First-principles data

| compound | symmetry | case | functional | remark | result | experimental value |
|---|---|---|---|---|---|---|
| Hg2SeTe | No. 166 | - | r²SCAN | - | calculated band gap 0.00 eV | - |
| AlB2-type TiB2 | P6/mmm | - | GGA-PBE | - | volume 8.6 Å³/atom | volume = 8.55 Å³/atom (diffraction) |
| AlGaN2 | No. 123 | - | PBE+D3(BJ) | without LO-TO splitting | highest zone-center phonon frequency 649 cm-1 | - |
| VSn2S6 | No. 164 | at 1 GPa | LDA | - | volume 19.2 Å³/atom | - |